{"compound": "CdKO2Rb", "space_group": "No. 107", "system": "under biaxial strain of +3% in the (001) plane", "method": "PBEsol+D3(BJ)", "electron band mass [m₀]": 0.66}
{"compound": "Pd5Ag2Te", "space_group": "I4mm", "system": "+1.2% uniaxial strain along [001]", "method": "HISS", "theoretical band gap [eV]": 0.00}
{"compound": "Cr2N4TiV", "space_group": "No. 47", "system": "at a pressure of 6 GPa", "method": "DFT-LDA", "near-Fermi-level density of states (DOS, window half-width ≈ 0.2 eV) [states/eV per atom]": 0.605, "spin polarization near the Fermi level [%]": 3.84, "maximum site-projected spin moment [μ_B]": 2.028}
{"compound": "erbium monophosphide", "space_group": "No. 225", "system": "(110) in-plane biaxial strain of +3.6%, no out-of-plane cell relaxation", "method": "DFT (PBEsol)", "remark": "not the ground state", "magnetic moment [Bohr magnetons per atom]": 1.39}
{"compound": "KIn2TiCl6", "space_group": "R3", "system": "-3% uniaxial strain along [1-100], other dimensions held", "method": "DFT (r2SCAN)", "near-Fermi-level density of states (DOS, window half-width ≈ 0.2 eV) [states/eV per atom]": 0.484, "spin polarization near the Fermi level [%]": 100, "maximum site-projected spin moment [μ_B]": 0.912}
{"compound": "C4HfW2Zr", "space_group": "No. 12", "system": "at the lattice parameters of ZrW2TaC4", "method": "vdW-DF2", "near-Fermi-level density of states (DOS, window half-width ≈ 0.2 eV) [states/eV per atom]": 0.317}
{"compound": "OSY", "space_group": "No. 12", "system": "Cm ordered phase, 54% dissimilar pairs", "method": "hybrid DFT (HSE06)", "remark": "doubtful: it includes the strain energy of another functional's geometry", "ΔE relative to the Cm ordered structure (82% unlike pairs) [meV/atom]": 277.7}
{"compound": "Sb4Se3", "space_group": "R-3m", "system": "on the lattice of Sb4S3", "method": "r²SCAN+rVV10", "average distance from each atom to its closest neighbor [angstrom]": 2.825, "average Se-site bond length (first coordination sphere) [angstrom]": 2.870}
{"compound": "I4Li2Sn", "space_group": "No. 2", "system": "P-1 ordering", "method": "hybrid DFT (HSE06)", "remark": "doubtful: it includes the strain energy of another functional's geometry", "ΔE relative to the C2/m configuration [meV/atom]": -1.337}
{"compound": "tetragonal PbTiO3", "space_group": "P4mm", "method": "r²SCAN+SOC", "theoretical direct band gap [eV]": 3.144}
{"compound": "CoH6K2Ni", "space_group": "No. 164", "method": "r²SCAN+rVV10", "near-Fermi-level density of states (DOS, window half-width ≈ 0.2 eV) [states/eV per atom]": 0.257, "spin polarization near the Fermi level [%]": -100, "maximum site-projected spin moment [μ_B]": 0.859}
{"compound": "Ag2CuIn", "space_group": "P3m1", "system": "at 16 GPa", "method": "WC", "volume [Å³/atom]": 15.3}
{"compound": "Ga2SSeTe", "space_group": "Cm", "method": "LAK", "remark": "doubtful: it includes the strain energy of another functional's geometry", "formation energy per atom [eV atom⁻¹]": -0.63}
{"compound": "Rh4Ru", "space_group": "No. 166", "method": "DFT (PBEsol)", "theoretical band gap [eV]": 0.00}
{"compound": "CaCuSr4", "space_group": "No. 123", "method": "hybrid DFT (HSE06)", "lowest ω_opt(Γ) (< 0 if imaginary) [cm⁻¹]": 31.03}
{"compound": "Mo6W", "space_group": "No. 12", "method": "mBEEF", "near-Fermi-level density of states (DOS, window half-width ≈ 0.2 eV) [states/eV per atom]": 0.599}
{"compound": "Au6Sn5", "space_group": "No. 15", "system": "(001) in-plane biaxial strain of +1.5%, no out-of-plane cell relaxation", "method": "DFT (PBEsol)", "remark": "doubtful: the k-mesh, or the interpolation on it, may be too coarse", "near-Fermi-level density of states (DOS, window half-width ≈ 0.4 eV) [states/eV per atom]": 0.388}
{"compound": "CdSeSnTe", "system": "2D sheet, biaxial in-plane strain ε = +1%", "method": "MS2", "remark": "doubtful", "electron affinity [eV]": 4.57}
{"compound": "elemental nitrogen", "space_group": "No. 20", "system": "at a pressure of 1 GPa", "method": "r²SCAN+D4", "median energy of optical excitations [eV]": 11.97}
{"compound": "S2Sb2Se", "space_group": "No. 160", "method": "rev-vdW-DF2", "incompressibility [GPa]": 38}
{"compound": "CuO8Zn7", "space_group": "No. 123", "system": "(110) in-plane biaxial strain of +2%, no out-of-plane cell relaxation", "method": "DFT (r2SCAN)", "magnetic moment [Bohr magnetons per atom]": 0.06}
{"compound": "layered perovskite distrontium titanate", "system": "shear strain of +3% between the [110] and [001] directions", "method": "hybrid DFT (HSE06)", "theoretical direct band gap [eV]": 3.688, "strain-induced change in total energy [meV/atom]": 2.847, "τ [GPa]": 2.240}
{"compound": "Co2IrSc", "space_group": "No. 123", "method": "DFT (r2SCAN)", "remark": "doubtful: a missing or small moment may come from starting with too little spin, or none", "volume [Å³/atom]": 13.1}
{"compound": "TiTa2Ge2", "space_group": "P4/mbm", "system": "+4.5% shear strain between [001] and [100]", "method": "DFT (PBEsol)", "near-Fermi-level density of states (DOS, window half-width ≈ 0.2 eV) [states/eV per atom]": 0.344, "strain-induced change in total energy [meV/atom]": 13.74, "τ [GPa]": 6.105}
{"compound": "Cu2HgSnTe4", "space_group": "No. 5", "method": "BEEF-vdW", "ΔE relative to the I-42m configuration [meV/atom]": 3.355}
{"compound": "Mg4S2SeTe", "space_group": "P4/mmm", "method": "DFT (r2SCAN)", "median energy of optical excitations [eV]": 6.284}
{"compound": "Ce2PdIn8", "space_group": "P4/mmm", "system": "at 4 GPa", "method": "DFT (PBEsol)", "unit cell dimension a [angstrom]": 4.575, "c lattice constant [angstrom]": 11.83, "mass per unit volume [g/cm³]": 8.749, "average distance from each atom to its closest neighbor [angstrom]": 2.972, "smallest first-neighbour distance of cerium [angstrom]": 3.157, "longest Ce–neighbour distance in the first coordination sphere [angstrom]": 3.664, "expt.": "Ce2PdIn8 (tetragonal Ho2CoGa8 type, P4/mmm) at ambient pressure: a = 4.688, c = 12.203 Å (single crystal, single-crystal X-ray diffraction)"}
{"compound": "yttrium oxide iodide", "space_group": "No. 166", "system": "under biaxial strain of +2.4% in the (0001) plane", "method": "r²SCAN+D3(BJ)", "unit cell dimension a [angstrom]": 3.997, "c lattice constant [angstrom]": 31.61, "mass per unit volume [g/cm³]": 5.280, "average distance from each atom to its closest neighbor [angstrom]": 2.521, "smallest first-neighbour distance of iodine [angstrom]": 3.143, "longest I–neighbour distance in the first coordination sphere [angstrom]": 3.143}
{"compound": "Cd2Pb2SeTe3", "space_group": "No. 139", "method": "DFT (PBEsol)", "formation energy per atom [eV atom⁻¹]": -0.31}
{"compound": "RuNb3CrN5", "space_group": "Imm2", "method": "DFT (r2SCAN)", "mass per unit volume [g/cm³]": 8.097, "average distance from each atom to its closest neighbor [angstrom]": 2.125, "unit cell dimension a [angstrom]": 3.082, "cell length b [angstrom]": 4.265, "c lattice constant [angstrom]": 15.66, "mean Ru-site bond distance (CN = 6) [angstrom]": 2.194}
{"compound": "AlCu5Zn2", "space_group": "No. 139", "method": "DFT (r2SCAN)", "formation energy per atom [eV atom⁻¹]": -0.15}
{"compound": "S2Se2SnZr", "space_group": "No. 81", "system": "at a pressure of 6 GPa", "method": "DFT (PBEsol)", "electron band mass [m₀]": 0.44}